(101)-oriented PdCo4Fe5 surface (space group #83), 10.4-Å-thick slab / DFT-HSE06 / average DOS within approximately ±0.2 eV of the Fermi level 0.144 states/eV per atom / maximum atom-resolved spin moment 3.467 Bohr magnetons
Pt7Ti (space group #12), niobium atom occupying a titanium lattice site, site fraction 1/4 / DFT-HSE06 / energy of substitution 0.82 eV
TiRh5Ga4 (space group P4/mmm), (110) surface, 4.2 Å film / r²SCAN+SOC / vacuum work function 4.63 eV
InLa2CaO (space group #10), aluminum atom occupying an indium lattice site, site fraction 1/6 / DFT-r2SCAN / average DOS within approximately ±0.4 eV of the Fermi level 0.545 states/eV per atom
ScAlGe (space group P4/nmm), (100) surface, 3.9 Å film / r²SCAN+SOC / vacuum work function 4.00 eV
CuSO4 (space group P21/m) / r²SCAN+D3(BJ) (remark: not the ground state) / mean atomic volume 12.4 Å³/atom [experiment: CuSO4 (Pnma): volume 11.30 Å³/atom (diffraction)]
Nb8TaTi2, slab cut parallel to the (001) plane, ~12 Å thick, indexed on the ordered crystal's axes / DFT-PBEsol / calculated electronic band gap 0.00 eV
wolframite-type NiMoO4 (space group P2/c) / PBEsol+SOC / maximum atom-resolved spin moment 1.487 Bohr magnetons / maximum absolute site-resolved orbital moment m_orb 0.147 Bohr magnetons [experiment: NiMoO4 (C2/m): ordered moment 1.62 μB (for Ni, 1.5 K, neutron powder diffraction)]
Bi2SrS4 (space group #63), arsenic atom occupying a sulfur lattice site (next to 4 Bi), dopant: As, 12.5% / LAK / calculated maximum gap around the Fermi energy 0.566 eV / calculated energy separation between the highest filled and lowest empty states 0.566 eV
PdSbF6 (space group #225), neutral palladium vacancy, calculated in a cell of 32 atoms / HLE17 / average DOS within approximately ±0.4 eV of the Fermi level 0.470 states/eV per atom
delta′-strontium metasilicate (space group #14), hydrogen atom occupying an oxygen lattice site (site 3 of 6), site fraction 1/24 / RS-DDH (remark: doubtful) / calculated maximum gap around the Fermi energy 4.203 eV
(11-20)-oriented GaBNP surface (space group #156), 6.4-Å-thick slab / DFT-r2SCAN / valence band maximum below the vacuum level 5.49 eV
Ag4Mg2Sr (space group #139) / DFT-PBEsol / lowest optical phonon frequency at Γ (imaginary shown as negative) 66.81 cm-1
V2Hf3Se9Te (space group #156), bismuth atom occupying a vanadium lattice site (next to 6 Se), site fraction 1/6 / r²SCAN+D3(BJ) / energy of substitution 1.52 eV
Bi2PdY (space group #129) / DFT (LDA) / average DOS within approximately ±0.2 eV of the Fermi level 0.559 states/eV per atom
(110)-oriented AgRh2Si surface (space group #123), 8.1-Å-thick slab / DFT-PBEsol / average DOS within approximately ±0.2 eV of the Fermi level 0.752 states/eV per atom
PbO (lead(II) oxide) (space group #62), two-dimensional (2D) nanosheet, 2L / BEEF-vdW / calculated Eg (direct) 2.291 eV [experiment: bulk PbO (P4/nmm): smallest direct gap 2.84 eV (300 K, optical absorption)]
AlNb2C MAX phase (space group #194), bromine atom occupying a carbon lattice site, site fraction 1/8 / AM05 (remark: doubtful: it includes the strain energy of another functional's geometry) / energy of substitution 5.69 eV
Sn2HfS6 (space group #162), two-dimensional (2D) nanosheet, 1-layer slab / HSE06+D3 / nearest-neighbor distance averaged over all atoms 2.557 Å / vertical distance between the top and bottom atoms 2.902 Å / cell length a 6.323 Å
Pd2Ni (space group Immm), (010) surface, 9.2 Å film / HISS (remark: doubtful: the cells may be in different spin or electronic states, so their differences needn't come from the stated change) / maximum atom-resolved spin moment 1.614 Bohr magnetons
niggliite (SnPt), titanium atom occupying a platinum lattice site, site fraction 1/16 / DFT-r2SCAN / cell length a 4.148 Å / lattice parameter c 5.491 Å / average of the 8 shortest interatomic distances from the doping site 2.783 Å / ΔV/V (per-atom volumes) 0.816 %
åkermanite-type CoBa2Ge2O7 / RS-DDH / calculated maximum gap around the Fermi energy 4.396 eV / calculated energy separation between the highest filled and lowest empty states 4.396 eV / maximum atom-resolved spin moment 2.616 Bohr magnetons [experiment: ordered moment 2.81 μB (melilite type, orthorhombic Cmm2 description, single crystal, for Co, 0 K, unpolarized single-crystal neutron diffraction)]
ordered InP0.375As0.625 (space group #160), neutral phosphorus vacancy (site 2 of 3), calculated in a cell of 48 atoms / DFT-PBEsol / calculated energy separation between the highest filled and lowest empty states 0.000 eV
L12 Pt3Cr, zinc atom occupying a platinum lattice site, site fraction 1/24 / DFT-PBEsol / average DOS within approximately ±0.4 eV of the Fermi level 0.978 states/eV per atom / degree of spin polarisation around EF 65.80 % / cell spin magnetic moment 21.74 Bohr magnetons / maximum atom-resolved spin moment 2.796 Bohr magnetons